Calculations on Zr2GeC MAX phase with PET-OMat-S (machine-learned potential) yield a volume of 16.6 Å³/atom. Calculations on beta-NiMn (+2% strain applied along the [001] axis) with PBEsol yield a volume of 11.8 Å³/atom. In experiments on unstrained NiMn (Pm-3m), the volume is 13.23 Å³/atom (diffraction). Calculations on SrHOCl (space group P63mc) ((11-20) biaxial strain, ε = +2.25%) with HSE06 yield a volume of 19.4 Å³/atom. With r2SCAN, we obtain for NaSrSb (space group P63/mmc) a volume of 31.9 Å³/atom. Calculations on InGa5AsSb5 (space group P3m1) with r2SCAN yield a volume of 28.8 Å³/atom. Calculations on K2SnAs2 (space group Ibam) (+0.8% strain applied along the [010] axis) with PBEsol yield a volume of 33.4 Å³/atom. Calculations on ordered PbI1.5Br0.5 (space group P-3m1) with LDA yield a volume of 32.4 Å³/atom. With rVV10, we obtain for TaSn2S6 (space group C2/m) a volume of 23.0 Å³/atom. With Stillinger-Weber (force field), we obtain for CdHgZn4Se6 (space group P3m1) a volume of 24.4 Å³/atom. Calculations on MnSn2 (space group I4/mcm) (+2.4% biaxial strain in the (110) plane) with PBEsol yield a volume of 19.5 Å³/atom. Experimentally, unstrained MnSn2 (I4/mcm) has a volume of 19.94 Å³/atom (157 K, diffraction). With PET-MAD-S 1.6 (machine-learned potential), we obtain for Ga4NP2As (space group P3m1) (under an applied pressure of 7.5 GPa) a volume of 17.3 Å³/atom. Calculations on ordered Sc0.5In0.25Ga0.25N (space group Ima2) with PBEsol yield a volume of 13.7 Å³/atom. With PET-OMAD-S (machine-learned potential), we obtain for orthorhombic LaTiO3 (space group Pnma) a volume of 12.3 Å³/atom. When it is measured, the volume is 12.52 Å³/atom (diffraction). With HSE06, we obtain for K3SeO4F (space group I4/mcm) a volume of 17.5 Å³/atom. Calculations on MnNi6In (space group P4/mmm) with PBEsol yield a volume of 11.6 Å³/atom. With PET-OMat-S (machine-learned potential), we obtain for Nb16CuPt (space group Cmmm) (+0.8% biaxial strain in the (010) plane) a volume of 17.9 Å³/atom. Calculations on Hf3PtS6Se2 (space group C2/m) with r2SCAN+rVV10 yield a volume of 22.0 Å³/atom. With HISS, we obtain for Ta8Sn (space group I4/mmm) a volume of 18.4 Å³/atom. Calculations on CSe2 (space group Cmce) with r2SCAN+rVV10 yield a volume of 28.2 Å³/atom. Calculations on ZnPd2Ag (space group Fm-3m) with HSE06 yield a volume of 15.3 Å³/atom. Calculations on SrMg2Sb2O8 (space group R-3) ((0001) biaxial strain, ε = +2.25%) with PBEsol yield a volume of 13.5 Å³/atom. Calculations on Ag4SbBi (space group F-43m) with TM yield a volume of 20.4 Å³/atom. Calculations on Ba2Cu2Cd2S5 (space group C2/m) with PBEsol+D3(BJ) yield a volume of 21.0 Å³/atom. With r2SCAN, we obtain for V4InAlC2 (space group P-6m2) a volume of 12.6 Å³/atom. Calculations on ordered Sr0.5Ca0.5AuAl (space group P-3m1) with PBEsol yield a volume of 23.0 Å³/atom. With LDA, we obtain for C3S8 (space group P-1) (under an applied pressure of 3 GPa) a volume of 16.4 Å³/atom. As measured, C3S8 (P-1) at ambient pressure has a volume of 20.98 Å³/atom (diffraction). With HISS, we obtain for Hf4N2O5 (space group I4cm) a volume of 11.6 Å³/atom. Calculations on In4NP2As (space group Pmm2) with PET-MAD-S 1.6 (machine-learned potential) yield a volume of 23.3 Å³/atom. Calculations on Co2Ru4Ni6Cu3 (space group C2/m) (-0.75% strain applied along the [010] axis) with HSE12 (remark: doubtful) yield a volume of 12.6 Å³/atom. Calculations on Ta2Se5 (space group C2/c) with r2SCAN yield a volume of 24.9 Å³/atom. With r2SCAN, we obtain for KLiZn3O4 (space group Cm) ((001) biaxial strain, ε = +1%) a volume of 12.4 Å³/atom. Calculations on Rb3CoH6 (space group Fm-3m) ((111) biaxial strain, ε = +1.2%) with SevenNet-l3i5 (machine-learned potential) yield a volume of 16.6 Å³/atom.